Simulation summary

r²SCAN run on Hf8CuRuRh2 in I4/mmm (remark: without LO-TO splitting) finished: highest zone-center phonon frequency = 178 cm⁻¹
GGA-PBEsol run on NbPtSi in P6₃mc, no. 186 (remark: without LO-TO splitting) finished: highest zone-center phonon frequency = 339 cm⁻¹
r²SCAN run on ScMoN₃ in Ama2, no. 40, +3% (100) biaxial strain (remark: without LO-TO splitting) finished: highest zone-center phonon frequency = 906 cm⁻¹
GGA-PBEsol run on CaScCu₂Sn₂ in P-3m1, no. 164 (remark: without LO-TO splitting) finished: highest zone-center phonon frequency = 229 cm⁻¹
GGA-PBEsol run on Cu₂InGaS₄ in I-4, no. 82 (remark: without LO-TO splitting) finished: highest zone-center phonon frequency = 402 cm⁻¹
SevenNet-0 (machine-learned potential) run on Sr₂CaAg₃ in P4/mmm, no. 123 (remark: without LO-TO splitting) finished: highest zone-center phonon frequency = 146 cm⁻¹
r²SCAN run on Sr2Zn2GeSn in P-6m2 (remark: without LO-TO splitting) finished: highest zone-center phonon frequency = 214 cm⁻¹
GGA-PBEsol run on Ag₂CdPbS₂Se₂ in Fmm2, no. 42, +3.6% shear deformation between [100] and [010] (remark: without LO-TO splitting) finished: highest zone-center phonon frequency = 265 cm⁻¹
rVV10 run on W₂STe₃ in P-3m1, no. 164 (remark: without LO-TO splitting) finished: highest zone-center phonon frequency = 360 cm⁻¹
GFN1-xTB (tight binding) run on rock-salt InAs, uniaxially strained by -3% along [110] (remark: without LO-TO splitting) finished: highest zone-center phonon frequency = 212 cm⁻¹ [experiment: unstrained InAs (zinc blende, F-43m): highest zone-centre phonon 218.7 cm⁻¹ (300 K, micro-Raman backscattering)]
SevenNet-l3i5 (machine-learned potential) run on CsIrO2 in P-3m1 (remark: without LO-TO splitting) finished: highest zone-center phonon frequency = 521 cm⁻¹
r²SCAN run on Ba2WO5 in Pnma (remark: without LO-TO splitting) finished: highest zone-center phonon frequency = 842 cm⁻¹
HSE run on chalcopyrite ZnSnAs₂, -0.5% (001) biaxial strain (remark: without LO-TO splitting) finished: highest zone-center phonon frequency = 238 cm⁻¹
HSE run on BaSr₂As₂ in P-3m1, no. 164 (remark: without LO-TO splitting) finished: highest zone-center phonon frequency = 157 cm⁻¹
r²SCAN run on CsCaSbBr6 in P312 (remark: without LO-TO splitting) finished: highest zone-center phonon frequency = 214 cm⁻¹
MACE-MPA-0 (machine-learned potential) run on MoCu2 in P6/mmm (remark: without LO-TO splitting) finished: highest zone-center phonon frequency = 240 cm⁻¹
SevenNet-0+D3(BJ) (machine-learned potential) run on Ba₄BiAsO₈ in Cmmm, no. 65 (remark: without LO-TO splitting) finished: highest zone-center phonon frequency = 597 cm⁻¹
r²SCAN run on Ca₂MgS₃ in Cc, no. 9 (remark: without LO-TO splitting) finished: highest zone-center phonon frequency = 314 cm⁻¹
HSE run on YTiRh2 in P4/mmm (remark: without LO-TO splitting) finished: highest zone-center phonon frequency = 290 cm⁻¹
GGA-PBEsol run on CdGa₄P₄Se in R3m, no. 160 (remark: without LO-TO splitting) finished: highest zone-center phonon frequency = 367 cm⁻¹
GGA-PBEsol run on cubic CsTaO₃ (remark: without LO-TO splitting) finished: highest zone-center phonon frequency = 422 cm⁻¹
MACE-MPA-0 (machine-learned potential) run on Zr₄AsN₂S in P-6m2, no. 187 (remark: without LO-TO splitting) finished: highest zone-center phonon frequency = 430 cm⁻¹
PET-MAD-S 1.6 (machine-learned potential) run on Sr₂CdSb₂ in Cmc2₁, no. 36, uniaxially strained by -1% along [001] (remark: without LO-TO splitting) finished: highest zone-center phonon frequency = 162 cm⁻¹
DFT-LDA run on CdZn₂HgSeTe₃ in Cm, no. 8 (remark: without LO-TO splitting) finished: highest zone-center phonon frequency = 194 cm⁻¹